Calculated properties

Formula; Symmetry; Case; Theory; Remark; Result; experiment
palladium (Pd); -; thin (001)-oriented layer, approximately 10 Å thick; PBE+SOC; -; density of states within about 0.2 eV of the Fermi energy 1.992 states/eV per atom; -
LiBGeO4; I-4; (100) surface, 9.1 Å film; HSE06@PBE; -; conduction band minimum below the vacuum level 3.5 eV; -
2H-gallium(II) sulfide; -; atomically thin sheet, 3 layers thick; optB88-vdW; -; calculated electronic band gap 2.0 eV; GaS (beta-GaS, hexagonal layered, P63/mmc): band gap 2.44 eV (few layers, 10.3 nm, spectroscopic imaging ellipsometry)
Al3GaN4; P-43m; -; PBEsol; -; "cell parameter a 4.407 Å; theoretical density 4.011 g cm⁻³; mean distance to the closest neighbouring atom 1.902 Å; mean Ga–neighbor distance (4 nearest neighbors) 1.948 Å"; -
NbZr2TiO8; Pmmm; -; PBE; doubtful: the run may have ended in a false, metastable or unconverged electronic or spin state; total magnetic moment per atom 0.0 Bohr magnetons per atom; -
Sn2GeSiN4; Pma2; -; SevenNet-0 (machine-learned potential); -; elastic Debye temperature θ_D 379.5 K; -
cobalt (Co); -; thin (0001)-oriented layer, approximately 12 Å thick; PBEsol; -; "density of states within about 0.2 eV of the Fermi energy 0.842 states/eV per atom; spin polarisation near the Fermi level -62.50 %; largest local magnetic moment (spin contribution) 1.741 μB"; -
GaInNAs; Pmc21; -; PBE; doubtful: it includes the strain energy of another functional's geometry; In2NAs–Ga2NAs mixing energy (Pmc21 endmembers as reference) 63.09 meV atom⁻¹; -
Re3N; P-6m2; -; rev-vdW-DF2; doubtful: it includes the strain energy of another functional's geometry; formation energy -0.2 eV per atom; -
W3In; Fm-3m; -; PET-MAD-S 1.6 (machine-learned potential); -; bulk modulus 244 GPa; -
chalcopyrite copper gallium diselenide; -; gallium-site germanium (Ge_Ga), on 1 of 8 sublattice sites; PBEsol; -; calculated energy gap between occupied and unoccupied states 0.000 eV; -
SnGe2SeTe2; P3m1; (11-20)-oriented surface, t_film = 4.2 Å; r²SCAN; -; γ_surf 0.2 J/m²; -
Ga3P2As; P3m1; (11-20)-oriented surface, t_film = 5.8 Å; PBE; doubtful: it includes the strain energy of another functional's geometry; γ_surf 0.7 J/m²; -
SnTiHf2S8; P2/m; -; PBE+D3(BJ); -; average spacing between adjacent layers 5.742 Å; -
Au; Fm-3m; -; MS2; -; "density of states within about 0.2 eV of the Fermi energy 0.280 states/eV per atom; avg. Fermi velocity v_F 13.56 10⁵ m/s"; -
germanium phosphide (GeP); -; atomically thin sheet; HSE06; -; ionisation energy 6.1 eV; -
Zn6Cd3Mg3Se4S8; Cm; -; PBE; -; direction-averaged hole mass m_h (harmonic mean) 0.479 m0; -
delta-WN; P-6m2; (11-20) surface, 7.1 Å film; rev-vdW-DF2; -; density of states within about 0.2 eV of the Fermi energy 0.629 states/eV per atom; -
BiSbSeTe2; R3m; atomically thin sheet, 3 layers thick; PBE+D3(BJ); -; cleavage energy E_cl 0.5 J/m²; -
Ta2LaKO6; Cmmm; oxygen-site nitrogen (N_O) (site 1 of 3), on 1 of 18 sublattice sites; PBEsol; -; ΔE_sub 2.3 eV; -
HfZr4Ti2N7; Cm; -; SevenNet-l3i5 (machine-learned potential); -; "isotropic shear modulus μ (Hill approximation) 126.5 GPa; VRH-averaged elastic modulus E 323.5 GPa; ν_VRH 0.279"; -
Al3PAsSb; P3m1; neutral arsenic vacancy (V_As), 24 atoms/cell; TPSS; doubtful: the moment doesn't fit the electron count, so bands are partly filled on this k-mesh; calculated energy gap between occupied and unoccupied states 0.000 eV; -
Ga2InN3; Cmc21; (100)-oriented surface, t_film = 14.9 Å; HSE06@PBE; -; ionisation energy 6.9 eV; -
BaCoMnGe2; Fdd2; -; PBE; doubtful; formation energy -0.3 eV per atom; -
Zn2CdMgO4; Amm2; -; LDA; -; formation energy -1.7 eV per atom; -
CuPt-ordered Ga2AsSb; -; -; r²SCAN+SOC; doubtful; density of states within about 0.2 eV of the Fermi energy 0.012 states/eV per atom; -
AlGa3N4; Pm; -; GW (G0W0@PBE); -; calculated electronic band gap 3.7 eV; Al0.25Ga0.75N (alloy): optical gap 4.2 eV (film, nanostructure, 10 K, approximate absorption edge, waveguide layer in GaN quantum dot heterostructure, photoluminescence excitation)
Ga4Sb3As; P-43m; -; PBEsol; -; mean atomic volume 27 Å³ per atom; -
Pt2SnSe6; C2/m; atomically thin sheet, number of layers: 1; r²SCAN+rVV10; -; conduction band minimum below the vacuum level 4.5 eV; -
HfGeO4; Cmmm; In substituting for Ge, 1 in 4; LDA; -; ΔE_sub 1.9 eV; -
Ta2ZrC3; P-3m1; zirconium-site vanadium, on 1 of 4 sublattice sites; PBEsol; -; ΔE_sub 1.7 eV; -
wurtzite GaN; P63mc; (10-10) surface, 11.0 Å film; PBE; -; ionisation energy 5.8 eV; "GaN (P63mc): ionisation energy 7.5 eV (p-type; sum of electron affinity and band gap)"